Calculated properties

## hexagonal SrCu3Si2 (P6/mmm)
r2SCAN meta-GGA results
rigidity modulus: 47 GPa
elastic modulus (E): 122 GPa

## D1a WNi4
r2SCAN meta-GGA results
rigidity modulus: 106 GPa
elastic modulus (E): 279 GPa
expt.: WNi4 (alloy, Fm-3m): Young's modulus 253 GPa (film, nanoindentation)

## CrVO4 (C2/m)
r²SCAN+U results
rigidity modulus: 74 GPa
elastic modulus (E): 193 GPa

## triclinic BaMnP2O7 (P-1)
r²SCAN+U results
rigidity modulus: 28 GPa
elastic modulus (E): 72 GPa

## orthorhombic nickel tellurite (Pnma)
r²SCAN+U results
rigidity modulus: 66 GPa
elastic modulus (E): 166 GPa

## hexagonal NbFeB (P-62m)
r2SCAN meta-GGA results
rigidity modulus: 169 GPa
elastic modulus (E): 410 GPa

## triclinic GaTiF6 (P-1)
r²SCAN+U results
rigidity modulus: 33 GPa
elastic modulus (E): 72 GPa

## monoclinic lithium metatitanate
r2SCAN meta-GGA results
rigidity modulus: 80 GPa
elastic modulus (E): 196 GPa

## NaSn4Se5 (I4/m)
r²SCAN+rVV10 results
rigidity modulus: 23 GPa
elastic modulus (E): 61 GPa

## monoclinic La5Hg2 (C2/c)
r2SCAN meta-GGA results
rigidity modulus: 12 GPa
elastic modulus (E): 33 GPa

## monoclinic InAsSe (C2/m)
r²SCAN+rVV10 results
rigidity modulus: 16 GPa
elastic modulus (E): 40 GPa

## monoclinic Rb2HgSnS4 (C2)
r²SCAN+rVV10 results
rigidity modulus: 11 GPa
elastic modulus (E): 29 GPa

## Sr3Cu2Si3 (Cmcm)
r2SCAN meta-GGA results
rigidity modulus: 33 GPa
elastic modulus (E): 82 GPa

## CuRhSnS4 (P4122)
r2SCAN meta-GGA results
rigidity modulus: 48 GPa
elastic modulus (E): 123 GPa

## Ca3Ga2P4 (C2/c)
r²SCAN+rVV10 results
rigidity modulus: 38 GPa
elastic modulus (E): 95 GPa

## TaGe2 (P6222)
r²SCAN+rVV10 results
rigidity modulus: 121 GPa
elastic modulus (E): 293 GPa